Compound; Space group; Case; Theory; Remark; Result; lab value
AuSi₂P₃; Imm2; -; PBEsol; without LO-TO splitting; highest zone-center phonon 514 cm-1; -
InGa₂Al₂As₅; Cm; -; r2SCAN0; -; computed band gap 2.44 eV; -
MnPt; P4/mmm; -; rMS-RPBEl; -; magnetic moment 0.00 μB/atom; -
cubic inverse perovskite Sr₃GeO; -; -; r2SCAN; without LO-TO splitting; highest zone-center phonon 283 cm-1; -
Sc₄GaB₃O₁₂; P1̄; -; TM; -; computed smallest direct gap 3.380 eV; -
Cu₂CdSiS₂Se₂; Fmm2; at 0.5 GPa; GW (G0W0 from r2SCAN); -; computed smallest direct gap 1.447 eV; -
YAuS₂; R3̄m; -; GW (G0W0 from HSE06); -; computed band gap 3.34 eV; -
NbC; P-62m; -; HSE06; -; "density of states within about 0.4 eV of the Fermi level 0.388 states/eV per atom; highest zone-centre vibration of the computed cell 810.4 cm⁻¹"; -
Ca₂Co₄B₄ON; Cmmm; +1.2% uniaxial strain along [100]; PBEsol; -; volume 10.2 Å³/atom; -
Sn₃PbSi₂; Imm2; -; r2SCAN; -; lowest optical phonon at the zone centre (negative if imaginary) 34.63 cm⁻¹; -
double perovskite Ba₂CdWO₆; Fm3̄m; -; PBEsol+D3(BJ); -; volume 14.1 Å³/atom; -
HfZrMoPt; P4mm; -; TPSS; -; "density of states within about 0.2 eV of the Fermi level 0.680 states/eV per atom; mean Fermi velocity 3.828 10⁵ m/s"; -
Ti₄NbCo; P4/mmm; +6.75% shear strain between [001] and [100]; LDA; -; "density of states within about 0.2 eV of the Fermi level 1.257 states/eV per atom; largest spin moment on one atom 0.000 μB"; -
Na₂SnTeO₆; R3; +1% uniaxial strain along [0001]; PBEsol; -; volume 13.3 Å³/atom; unstrained Na2SnTeO6 (P21/c): volume 11.35 Å³/atom (diffraction)
Ti2Ta4CN5; P3m1; -; PET-OMat-S (machine-learned potential); -; "elastic constant C44 125.7 GPa; Poisson's ratio (Hill average) 0.251; longitudinal speed of sound in a polycrystal 6.710 km/s; transverse speed of sound in a polycrystal 3.869 km/s; elastic Debye temperature 580.2 K"; -
CdCoNiPb; F4̄3m; on the lattice of CdRhNiPb; r2SCAN-L; -; "density of states within about 0.2 eV of the Fermi level 0.416 states/eV per atom; mean Fermi velocity 5.289 10⁵ m/s; spin polarisation near the Fermi level -17.98 %; largest spin moment on one atom 1.464 μB"; -